DFT results

FeB-type titanium monoboride
functional: r2SCAN+D3
enthalpy of formation: -0.92 eV atom⁻¹
experiment: formation enthalpy -160 kJ/mol (298 K)

alpha-dicobalt silicide
functional: r2SCAN+D4
mean atomic volume: 10.3 Å3/atom
experiment: volume 10.89 Å³/atom (diffraction)